Calculated properties

[r2SCAN+rVV10] SnPO₃F [P2₁/c]: V/N = 14.5 Å³/atom [measured: volume 14.88 Å³/atom (diffraction)]
[HSE06] BaMgY₂O₅ [Immm]: V/N = 13.7 Å³/atom
[SevenNet-l3i5 (machine-learned potential)] BaPdSn [P213]: V/N = 31.3 Å³/atom
[r2SCAN+rVV10] Rh₄CuNiAl₆ [C2/m]: V/N = 12.9 Å³/atom
[HSE06] Tl5BiSe4 [C2/m]: V/N = 33.3 Å³/atom
[r²SCAN] Sr₃Sn₂GeF₁₈ [Immm]: V/N = 20.3 Å³/atom
[AM05] AgGaSe₂ [P-4m2]: V/N = 25.3 Å³/atom [measured: AgGaSe2 (I-42d): volume 24.26 Å³/atom (diffraction)]
[r2SCAN+D4] hexagonal LaBr₃ [P6₃/m]: V/N = 31.3 Å³/atom [measured: volume 30.98 Å³/atom (diffraction)]
[r²SCAN] Au₄Cu₄Ge [I4/mmm]: V/N = 15.0 Å³/atom
[SOGGA] GdPd2Ga3 [P6/mmm]: V/N = 17.0 Å³/atom
[PET-OMat-S (machine-learned potential)] ordered Cd₀.₇₅Hg₀.₂₅As₂ [C222]: V/N = 26.9 Å³/atom
[PBEsol] CaPtGe [P2₁3]: V/N = 22.2 Å³/atom [measured: CaPtGe (Pnma): volume 19.59 Å³/atom (diffraction)]
[r²SCAN] Ba₄AuAg₂ [C2/m]: V/N = 41.9 Å³/atom
[PBEsol] Ti₆InSb₂ [P-62m]: V/N = 18.4 Å³/atom
[MACE-MPA-0 (machine-learned potential)] Fe₂CoPtNi₂ [P4mm]: V/N = 12.2 Å³/atom
[HISS+SOC] In3GaSb2As2 [Amm2]: V/N = 31.1 Å³/atom